Calculated properties

GW (G0W0@PBE) run on GaAlAs₂ (P3m1), (0001) in-plane biaxial strain of -2.4% finished: theoretical VBM–CBM gap = 1.5 eV
SevenNet-l3i5 (machine-learned potential) run on SrFI (P63/mmc) finished: average volume per atom = 27 Å^3/atom
PBEsol run on Fe₅Ni (Cmmm), +6.75% shear deformation between [100] and [010] finished: theoretical VBM–CBM gap = 0.0 eV
PET-OMAD-S (machine-learned potential) run on BiSbSe₃, isolated sheet, uniaxial ε = +2% along the shortest lattice translation finished: E_strain = 1.665 meV per atom, 2D uniaxial stress σ (positive in tension) = 0.917 N/m
PBEsol+D3(BJ) run on wurtzite InAs (P63mc) finished: average volume per atom = 27 Å^3/atom [experiment: InAs (F-43m): volume 27.79 Å³/atom (diffraction)]
MACE-MPA-0 (machine-learned potential) run on NiMo3 (P2/m) (remark: without LO-TO splitting) finished: highest optical phonon frequency at Γ = 194 1/cm
PBEsol run on NbSe2, sheet finished: density of states N(E) averaged over approximately E_F ± 0.4 eV = 0.529 states/eV per atom
PBE run on A15 niobium-germanium finished: average volume per atom = 17 Å^3/atom [experiment: volume 17.25 Å³/atom (diffraction)]
PBEsol run on D022 titanium trialuminide finished: bulk modulus B = 112 GPa [experiment: bulk modulus 97 GPa (ultrasonic pulse echo)]
PBE run on SnSiSe4 (C2), -4.5% biaxial strain in the (010) plane finished: average volume per atom = 32 Å^3/atom
PBE+D3(BJ) run on AlB₅N₆ (P6̄2m), -4.5% uniaxial deformation along [11̄00], cell otherwise fixed finished: CBM effective mass = 0.69 m0
optB88-vdW run on hexagonal-diamond germanium (P6₃/mmc), pressurized to 3 GPa finished: lowest ω_opt(Γ) (< 0 if imaginary) = 46.08 1/cm
PBEsol run on NbAl5 (P6322) finished: average volume per atom = 16 Å^3/atom
PBEsol run on Al₄PAs₂Sb (P3m1), keeping the Ga₄PAs₂Sb lattice (remark: doubtful) finished: CBM effective mass = 0.18 m0
PBE+D3 run on MgZnO₂ (I4̄2d) finished: average volume per atom = 12 Å^3/atom
PET-OMat-S (machine-learned potential) run on Cd₂NbC₂ (Imm2) finished: lowest ω_opt(Γ) (< 0 if imaginary) = -43.96 1/cm
PBE run on GeTaVS6, sheet, +1.5% uniaxial strain in its plane, at right angles to a shortest lattice vector finished: conduction band minimum below the vacuum level = 5.5 eV
optB88-vdW run on GeSSe (P2/m) (remark: without LO-TO splitting) finished: highest optical phonon frequency at Γ = 321 1/cm
PBE run on cubic perovskite strontium stannate, pressurized to 3 GPa finished: average volume per atom = 14 Å^3/atom [experiment: SrSnO3 (Pnma) at ambient pressure: volume 13.07 Å³/atom (diffraction)]
PBEsol run on TiSi3O8 (Immm) finished: hole effective mass m_h* harmonically averaged over directions = 1.433 m0
LDA run on 1T-platinum diselenide (P3̄m1) finished: average volume per atom = 19 Å^3/atom [experiment: volume 20.18 Å³/atom (diffraction)]
PBEsol run on YInGa₂O₆ (R3) finished: CBM effective mass = 0.27 m0
PBE run on CoCuAl₂ (P4/mmm), -3% axial strain in the [001] direction finished: net magnetization = 0.1 μ_B/atom
HSE06@PBE run on TaNbO₅ (Pm), pressurized to 6 GPa finished: theoretical direct band gap = 4.614 eV